Calculated properties

When copper(I) gallium oxide [Cmc2$_1$, #36] is calculated with DFT-PBE, the electronic DOS in a window of about ±0.2 eV centered on the Fermi energy is 0.380 states/eV per atom.
When PbSn [Pm-3m] is calculated with rSCAN, the electronic DOS in a window of about ±0.2 eV centered on the Fermi energy is 0.559 states/eV per atom and the average v$_F$ is 12.72 10⁵ m/s.
When ordered Cd$_{0.75}$Zn$_{0.25}$O [P-6m2, #187] is calculated with DFT-PBE (remark: doubtful), the electronic DOS in a window of about ±0.2 eV centered on the Fermi energy is 0.029 states/eV per atom.
We ran revTPSS on TiIrAl intermetallic [P3m1, #156] and found that its electronic DOS in a window of about ±0.2 eV centered on the Fermi energy is 1.033 states/eV per atom and its average v$_F$ is 2.577 10⁵ m/s.
We ran PW91 on β-Sn [I41/amd] (-2% biaxial strain in the (001) plane) and found that its electronic DOS in a window of about ±0.2 eV centered on the Fermi energy is 0.477 states/eV per atom, its average v$_F$ is 12.49 10⁵ m/s, its elastic strain energy is 8.345 meV atom⁻¹ and its mean biaxial stress (tension positive) is -2.536 GPa.
When AgGaSSe [R3m] (on the lattice of InGaSSe) is calculated with PBE+D3(BJ), the electronic DOS in a window of about ±0.2 eV centered on the Fermi energy is 0.823 states/eV per atom and the average v$_F$ is 3.361 10⁵ m/s.
When CPb$_3$ [P-4m2, #115] is calculated with DFT-PBEsol, the electronic DOS in a window of about ±0.2 eV centered on the Fermi energy is 0.517 states/eV per atom and the average v$_F$ is 6.569 10⁵ m/s.
We ran optB88-vdW on NiCoSi4 [R-3m] (at 1.5 GPa) and found that its electronic DOS in a window of about ±0.2 eV centered on the Fermi energy is 0.197 states/eV per atom.
We ran DFT-PBEsol on Ba$_2$NbSnO$_6$ (barium niobium tin oxide) [Fm-3m, #225] (at 6 GPa) and found that its electronic DOS in a window of about ±0.2 eV centered on the Fermi energy is 0.778 states/eV per atom.
When CoNiB (cobalt nickel boride) [Ima2, #46] is calculated with PW91, the electronic DOS in a window of about ±0.2 eV centered on the Fermi energy is 1.006 states/eV per atom, the spin polarization near E$_F$ is -33.90 % and the highest spin moment of any atom is 0.393 Bohr magnetons.
We ran DFT-r2SCAN on LiMg$_2$Ag intermetallic [Fm-3m, #225] (+1.5% uniaxial strain along [111], other dimensions held) and found that its electronic DOS in a window of about ±0.2 eV centered on the Fermi energy is 0.323 states/eV per atom, its average v$_F$ is 10.92 10⁵ m/s, its elastic strain energy is 0.997 meV atom⁻¹ and its applied uniaxial stress (σ > 0 for tension) is 1.429 GPa.
When LiIr$_2$Sn intermetallic [Fm-3m, #225] is calculated with optB88-vdW, the electronic DOS in a window of about ±0.2 eV centered on the Fermi energy is 0.275 states/eV per atom and the average v$_F$ is 9.219 10⁵ m/s.
When hcp iridium [P6$_3$/mmc, #194] is calculated with DFT-PBEsol, the electronic DOS in a window of about ±0.2 eV centered on the Fermi energy is 1.171 states/eV per atom and the average v$_F$ is 5.361 10⁵ m/s.
We ran LAK on Hg$_2$BiCl (mercury bismuth chloride) [R3m, #160] (at 1 GPa) and found that its electronic DOS in a window of about ±0.2 eV centered on the Fermi energy is 0.189 states/eV per atom.
We ran LAK on AuCuO2 [R-3m] (on the lattice of LaCuO2) and found that its electronic DOS in a window of about ±0.2 eV centered on the Fermi energy is 0.688 states/eV per atom and its average v$_F$ is 2.798 10⁵ m/s.
We ran DFT-r2SCAN on InCu$_3$O$_2$ (indium copper oxide) [R-3m, #166] (+2.4% biaxial strain in the (0001) plane) and found that its electronic DOS in a window of about ±0.2 eV centered on the Fermi energy is 0.040 states/eV per atom, its elastic strain energy is 2.595 meV atom⁻¹ and its mean biaxial stress (tension positive) is 1.108 GPa.
We ran DFT-PBE on ordered Ta$_{0.5}$Nb$_{0.5}$Co$_3$ [P4/mmm, #123] (+0.8% uniaxial strain along [001]) and found that its electronic DOS in a window of about ±0.2 eV centered on the Fermi energy is 1.025 states/eV per atom, its elastic strain energy is 0.614 meV atom⁻¹ and its applied uniaxial stress (σ > 0 for tension) is 2.112 GPa.
When Zr$_2$TaNbN$_4$ (zirconium tantalum niobium nitride) [Pmm2, #25] is calculated with r2SCAN+rVV10, the electronic DOS in a window of about ±0.2 eV centered on the Fermi energy is 0.306 states/eV per atom.
Experimentally, FeO (Fm-3m) has an ordered moment of 4.03 μB (for Fe, for the composition Fe₀.₉₉O, at 8 K, by neutron diffraction, on a powder). We ran LAK on FeO [Fm-3m] (-1% biaxial strain in the (001) plane) and found that its electronic DOS in a window of about ±0.2 eV centered on the Fermi energy is 0.558 states/eV per atom, its average v$_F$ is 3.530 10⁵ m/s, its spin polarization near E$_F$ is -99.99 % and its highest spin moment of any atom is 3.694 Bohr magnetons.
When trilithium antimonide [P4/mmm, #123] is calculated with DFT (LDA), the electronic DOS in a window of about ±0.2 eV centered on the Fermi energy is 0.448 states/eV per atom and the average v$_F$ is 5.620 10⁵ m/s.
When AgNiAsBr [R3m] (at 6 GPa) is calculated with DFT-r2SCAN, the electronic DOS in a window of about ±0.2 eV centered on the Fermi energy is 0.606 states/eV per atom and the average v$_F$ is 3.466 10⁵ m/s.
When TaNbAsP [Imm2] (+1% biaxial strain in the (100) plane) is calculated with LDA+SOC (remark: doubtful: the k-mesh, or the interpolation on it, may be too coarse), the electronic DOS in a window of about ±0.2 eV centered on the Fermi energy is 0.150 states/eV per atom.
We ran DFT-r2SCAN on TaSiCSn [Pmm2] and found that its electronic DOS in a window of about ±0.2 eV centered on the Fermi energy is 0.572 states/eV per atom.
We ran DFT-r2SCAN on InLiSe (indium lithium selenide) [P4/mmm, #123] and found that its electronic DOS in a window of about ±0.2 eV centered on the Fermi energy is 0.322 states/eV per atom and its average v$_F$ is 7.218 10⁵ m/s.
We ran PW91 on WCrGe2Si2 [Amm2] (+2% biaxial strain in the (100) plane) and found that its electronic DOS in a window of about ±0.2 eV centered on the Fermi energy is 0.209 states/eV per atom.
When Sc$_2$RuBiO$_6$ (scandium ruthenium bismuth oxide) [R3, #146] is calculated with DFT-PBEsol, the electronic DOS in a window of about ±0.2 eV centered on the Fermi energy is 0.457 states/eV per atom, the spin polarization near E$_F$ is -95.15 % and the highest spin moment of any atom is 0.760 Bohr magnetons.
We ran DFT-r2SCAN on Ta$_2$Nb$_2$CN$_3$ [I4/mmm, #139] and found that its electronic DOS in a window of about ±0.2 eV centered on the Fermi energy is 0.451 states/eV per atom.
We ran DFT-r2SCAN on LiY6Ag [P-6m2] and found that its electronic DOS in a window of about ±0.2 eV centered on the Fermi energy is 1.259 states/eV per atom.
When NbWS$_3$Te [P3m1, #156] is calculated with DFT-PBE, the electronic DOS in a window of about ±0.2 eV centered on the Fermi energy is 0.467 states/eV per atom.
When PdNiGe$_2$ (palladium nickel germanide) [Pmc2$_1$, #26] (on the lattice of PdNiSi2) is calculated with DFT (LDA), the electronic DOS in a window of about ±0.2 eV centered on the Fermi energy is 0.257 states/eV per atom.
We ran DFT-PBEsol on Co$_2$HfSi$_2$ (cobalt hafnium silicide) [I4/mmm, #139] (-2.4% biaxial strain in the (001) plane) and found that its electronic DOS in a window of about ±0.2 eV centered on the Fermi energy is 0.427 states/eV per atom and its mean biaxial stress (tension positive) is -9.930 GPa.
Measurements on unstrained MnNiSb (F-43m) find an ordered moment of 3.85 μB (for Mn, XMCD sum rules). When MnNiSb (manganese nickel antimonide) [F-43m, #216] (on the lattice of MnPtSb) is calculated with DFT-PBEsol, the electronic DOS in a window of about ±0.2 eV centered on the Fermi energy is 0.389 states/eV per atom, the average v$_F$ is 5.948 10⁵ m/s, the spin polarization near E$_F$ is 49.01 % and the highest spin moment of any atom is 3.806 Bohr magnetons.